Simulation summary

We ran r2SCAN on Fe3Co4Ga [P4/mmm] and found that its largest atomic magnetic moment is 3.07 μ_B, its μ_0M_s is 1.90 T, its magnitude of the spin polarisation P at the Fermi energy is 80 % and its energy by which FM order is favored over the best competing order is 241 meV per magnetic atom.
We ran PBE on BrEu$_2$O$_3$V [P4/nmm, #129] and found that its largest atomic magnetic moment is 6.63 μ_B, its μ_0M_s is 0.00 T and its magnitude of the spin polarisation P at the Fermi energy is 0.0 %.
When Fe3Cr8S16 [P-4m2] is calculated with r2SCAN, the largest atomic magnetic moment is 3.48 μ_B, the μ_0M_s is 0.43 T and the energy by which FM order is favored over the best competing order is -111 meV per magnetic atom.
When the Mg-Mn-Sn compound MgMnSn [P4/nmm, #129] is calculated with r2SCAN+rVV10, the largest atomic magnetic moment is 3.85 μ_B, the μ_0M_s is 0.00 T, the magnitude of the spin polarisation P at the Fermi energy is 0.0 % and the energy by which FM order is favored over the best competing order is -38 meV per magnetic atom.
When MnO$_4$Se [Cmcm, #63] is calculated with PBE, the largest atomic magnetic moment is 4.00 μ_B, the μ_0M_s is 0.00 T and the energy by which FM order is favored over the best competing order is -45 meV per magnetic atom. In the lab, it shows an ordered moment of 4.76 μB (α, NiSO4 type, for Mn, 5 K, neutron diffraction).
We ran r2SCAN+rVV10 on cesium manganese vanadium oxide (Cs$_2$MnVO$_4$) [I$\bar{4}$, #82] and found that its largest atomic magnetic moment is 3.83 μ_B, its μ_0M_s is 0.32 T and its energy by which FM order is favored over the best competing order is -34 meV per magnetic atom.
When L21 MnRu$_2$Sb is calculated with r2SCAN, the largest atomic magnetic moment is 3.85 μ_B, the μ_0M_s is 0.00 T, the magnitude of the spin polarisation P at the Fermi energy is 0.0 % and the energy by which FM order is favored over the best competing order is -13 meV per magnetic atom. In experiments on it, the ordered moment is 4.4 μB (for Mn, neutron diffraction).
When calcium iron boride (CaFe$_2$B$_2$) [I4/mmm, #139] is calculated with PBE, the largest atomic magnetic moment is 0.84 μ_B, the μ_0M_s is 0.30 T, the magnitude of the spin polarisation P at the Fermi energy is 43 % and the energy by which FM order is favored over the best competing order is 7.4 meV per magnetic atom.
When the Mn-Co-Sn compound Mn$_3$Co$_4$Sn [P4/mmm, #123] is calculated with PBE, the largest atomic magnetic moment is 3.15 μ_B, the μ_0M_s is 1.52 T, the magnitude of the spin polarisation P at the Fermi energy is 97 % and the energy by which FM order is favored over the best competing order is 96 meV per magnetic atom.
When aragonite-type CEuO$_3$ is calculated with r2SCAN, the largest atomic magnetic moment is 6.77 μ_B, the μ_0M_s is 1.28 T and the energy by which FM order is favored over the best competing order is 3 meV per magnetic atom.
When Gd4Sb3 [I-43d] is calculated with r2SCAN, the largest atomic magnetic moment is 7.38 μ_B, the μ_0M_s is 1.79 T, the magnitude of the spin polarisation P at the Fermi energy is 100 % and the energy by which FM order is favored over the best competing order is 91 meV per magnetic atom.
When Ti8O11 [P1] is calculated with r2SCAN+U (remark: the magnetic order is undecided), the largest atomic magnetic moment is 0.97 μ_B, the μ_0M_s is 0.00 T and the energy by which FM order is favored over the best competing order is -73.8 meV per magnetic atom.
We ran r2SCAN+U on FeKO$_5$Sb$_2$ [C2, #5] and found that its largest atomic magnetic moment is 3.72 μ_B, its μ_0M_s is 0.00 T and its energy by which FM order is favored over the best competing order is -108 meV per magnetic atom.
When the Ni-Bi compound Ni$_9$Bi [P4/mmm, #123] is calculated with r2SCAN (remark: the magnetic order is undecided), the largest atomic magnetic moment is 0.87 μ_B, the μ_0M_s is 0.53 T, the magnitude of the spin polarisation P at the Fermi energy is 66 % and the energy by which FM order is favored over the best competing order is 0.0 meV per magnetic atom.
When hexagonal AgCl$_6$CrCs$_2$ is calculated with r2SCAN+U, the largest atomic magnetic moment is 2.82 μ_B, the μ_0M_s is 0.00 T and the energy by which FM order is favored over the best competing order is -1 meV per magnetic atom.
When KVWF6 [Cm] is calculated with r2SCAN+U, the largest atomic magnetic moment is 2.27 μ_B, the μ_0M_s is 0.00 T and the energy by which FM order is favored over the best competing order is -53 meV per magnetic atom.
We ran r2SCAN on Fe$_3$Si$_2$Te$_6$ [P$\bar{3}$1c, #163] (remark: the magnetic order is undecided) and found that its largest atomic magnetic moment is 3.39 μ_B and its μ_0M_s is 0.16 T.
When lithium titanium chloride (LiTi$_2$Cl$_6$) [C2/m, #12] is calculated with r2SCAN+U (remark: the magnetic order is undecided), the largest atomic magnetic moment is 1.20 μ_B, the μ_0M_s is 0.17 T and the energy by which FM order is favored over the best competing order is 0.0 meV per magnetic atom.
We ran r2SCAN on the Mn-Ni-In-Sn compound Mn$_2$Ni$_4$InSn [R$\bar{3}$m, #166] and found that its largest atomic magnetic moment is 3.84 μ_B, its μ_0M_s is 0.98 T, its magnitude of the spin polarisation P at the Fermi energy is 36 % and its energy by which FM order is favored over the best competing order is 73 meV per magnetic atom.
When the Gd-Mg-Ni compound Gd$_8$Mg$_5$Ni$_4$ [P2/m, #10] is calculated with r2SCAN, the largest atomic magnetic moment is 7.16 μ_B, the μ_0M_s is 0.00 T, the magnitude of the spin polarisation P at the Fermi energy is 0.0 % and the energy by which FM order is favored over the best competing order is -14.4 meV per magnetic atom.
When HMnO$_4$Sr$_2$ [P2$_1$, #4] is calculated with r2SCAN+rVV10, the largest atomic magnetic moment is 3.03 μ_B, the μ_0M_s is 0.00 T and the energy by which FM order is favored over the best competing order is -23 meV per magnetic atom.
When RbFeF3 [P4/mmm] is calculated with r2SCAN+U, the largest atomic magnetic moment is 3.46 μ_B, the μ_0M_s is 0.00 T and the energy by which FM order is favored over the best competing order is -39 meV per magnetic atom. Experiment gives RbFeF3 (Pm-3m) an ordered moment of 4.6 μB (for Fe). Experiment gives RbFeF3 (phase not stated) a saturation moment per atom of 0.103 μB (1.46 K, weak spontaneous moment).
When calcium platinum rhodium oxide (Ca$_2$PtRhO$_6$) [P2$_1$/m, #11] is calculated with r2SCAN (remark: the magnetic order is undecided), the largest atomic magnetic moment is 0.45 μ_B, the μ_0M_s is 0.10 T, the magnitude of the spin polarisation P at the Fermi energy is 96 % and the energy by which FM order is favored over the best competing order is 0.0 meV per magnetic atom.
When the Tm-Mn-Ga-Sn compound TmMn$_6$GaSn$_5$ [P$\bar{6}$m2, #187] is calculated with r2SCAN (remark: 4f moments left out), the largest atomic magnetic moment is 3.61 μ_B, the μ_0M_s is 0.00 T, the magnitude of the spin polarisation P at the Fermi energy is 0.0 % and the energy by which FM order is favored over the best competing order is -4 meV per magnetic atom.
We ran r2SCAN+U on Ra5Ni5F29 [P1] (remark: the magnetic order is undecided) and found that its largest atomic magnetic moment is 0.86 μ_B, its μ_0M_s is 0.02 T and its energy by which FM order is favored over the best competing order is 0.0 meV per magnetic atom.
We ran r2SCAN on TlCu(SO4)2 [P-3] (remark: the magnetic order is undecided) and found that its largest atomic magnetic moment is 1.04 μ_B, its μ_0M_s is 0.14 T and its energy by which FM order is favored over the best competing order is 0.0 meV per magnetic atom.
When CuMnO$_6$Sb [C2/m, #12] is calculated with r2SCAN, the largest atomic magnetic moment is 2.43 μ_B, the μ_0M_s is 0.00 T and the energy by which FM order is favored over the best competing order is -48 meV per magnetic atom.
When manganese germanide (Mn$_2$Ge) [P6$_3$/mmc, #194] is calculated with r2SCAN, the largest atomic magnetic moment is 3.69 μ_B, the μ_0M_s is 0.00 T, the magnitude of the spin polarisation P at the Fermi energy is 0.0 % and the energy by which FM order is favored over the best competing order is -58 meV per magnetic atom.
We ran r2SCAN+rVV10 on iron gallium nitride (FeGaN$_2$) [Pna2$_1$, #33] and found that its largest atomic magnetic moment is 3.39 μ_B, its μ_0M_s is 0.00 T and its energy by which FM order is favored over the best competing order is -526.9 meV per magnetic atom.
When the Gd-Ag-Au compound Gd$_2$AgAu$_2$ [Immm, #71] is calculated with r2SCAN, the largest atomic magnetic moment is 7.20 μ_B, the μ_0M_s is 1.53 T, the magnitude of the spin polarisation P at the Fermi energy is 24 % and the energy by which FM order is favored over the best competing order is 34 meV per magnetic atom.
When copper chromium oxide (CuCr$_2$O$_4$) [I4$_1$/amd, #141] is calculated with r2SCAN+rVV10, the largest atomic magnetic moment is 2.29 μ_B, the μ_0M_s is 0.00 T and the energy by which FM order is favored over the best competing order is -5 meV per magnetic atom. Measurements on it find an ordered moment of 2.61 μB (for Cr, the total of its ferrimagnetic and antiferromagnetic components, at 2 K, by neutron diffraction, on a powder) and a net moment of 0.104 μB/atom (at 2 K, by SQUID magnetometry, on a powder).
We ran r2SCAN+rVV10 on cesium thallium gadolinium telluride (Cs$_2$TlGdTe$_4$) [I$\bar{4}$2m, #121] (remark: the magnetic order is undecided) and found that its largest atomic magnetic moment is 7.06 μ_B, its μ_0M_s is 0.25 T and its energy by which FM order is favored over the best competing order is 0.0 meV per magnetic atom.